Computed values

ordered Cs0.5Rb0.5BrF in I4mm / HSE06 / cell volume per atom 29.9 A^3/atom
Pt3NiRh6Ir4 in P1 / PET-OMat-S (machine-learned potential) / cell volume per atom 14.3 A^3/atom
Pb4BaTe4S in Immm / PBEsol / cell volume per atom 33.2 A^3/atom
Nb2PtGa3 in P63/mmc / PBEsol / cell volume per atom 15.3 A^3/atom
L21 AlFe2Ti / r2SCAN / cell volume per atom 12.1 A^3/atom
In3Al2NAs3Sb in Cm / r2SCAN / cell volume per atom 24.0 A^3/atom
Zr3RhPd2Al3 in P-62m / r2SCAN / cell volume per atom 17.6 A^3/atom
Ni2SrF6 in P-31m / PBEsol / cell volume per atom 13.7 A^3/atom
InZnNO in Pmc2_1 / PBEsol / cell volume per atom 13.6 A^3/atom
ordered BaMgAl0.75Ga0.25 in I4mm / PET-OMAD-S (machine-learned potential) / cell volume per atom 30.8 A^3/atom
TeP2O6ClF in P3 / SevenNet-0+D3(BJ) (machine-learned potential) / cell volume per atom 17.4 A^3/atom
Mn2HfP2 in I4/mmm / PET-OMat-S (machine-learned potential) / cell volume per atom 13.1 A^3/atom
Al4Cu2Co in R-3m / r2SCAN / cell volume per atom 13.3 A^3/atom
SnPdCaGe in Cmc2_1 / PET-MAD-S 1.6 (machine-learned potential) / cell volume per atom 21.0 A^3/atom
BiLaMgBaO5 in Imm2 / HSE06 / cell volume per atom 15.1 A^3/atom
NiY6SiGe in P-6 / HSE06 / cell volume per atom 25.1 A^3/atom
Au3Mg2Ba in P4/mmm / PET-OMat-S (machine-learned potential) / cell volume per atom 22.3 A^3/atom
ordered Mg0.2Hg0.8S0.2Te0.8 in Cm / r2SCAN / cell volume per atom 33.2 A^3/atom
AlAg4 in I4/m / MACE-MPA-0 (machine-learned potential) / cell volume per atom 17.3 A^3/atom
CGe3 in Pmmn / BEEF-vdW / cell volume per atom 17.8 A^3/atom
RhNb5Ta4 in P4/mmm / PET-MAD-S 1.6 (machine-learned potential) / cell volume per atom 17.7 A^3/atom
Al5Co6Ti in Cmmm / EAM (force field) / cell volume per atom 13.3 A^3/atom
PdHf2Si2 in Immm / PBEsol / cell volume per atom 16.2 A^3/atom
ordered CuZn0.5Cd0.5GaS3 in P1 / PET-OMat-S (machine-learned potential) / cell volume per atom 20.4 A^3/atom
Al3Ga2Ti in P-4m2 / r2SCAN / cell volume per atom 16.6 A^3/atom
bcc Ta / EAM (force field) / cell volume per atom 18.0 A^3/atom; vs experiment: volume 18.01 Å³/atom (diffraction)
Ga3HgAgBa in P6_3/mmc / HSE06 / cell volume per atom 22.9 A^3/atom
AlAg2 in C2/m / r2SCAN / cell volume per atom 16.6 A^3/atom
ordered In0.5Ga0.5Se in Pmn2_1 / AM05 / cell volume per atom 24.6 A^3/atom
PdTi6Sb in Pm-3 / HISS / cell volume per atom 16.6 A^3/atom
GaNi2Sc2Si in C2/m / HSE06 / cell volume per atom 14.6 A^3/atom
ordered OsOBr0.5Cl1.5 in C2 / rev-vdW-DF2 / cell volume per atom 19.1 A^3/atom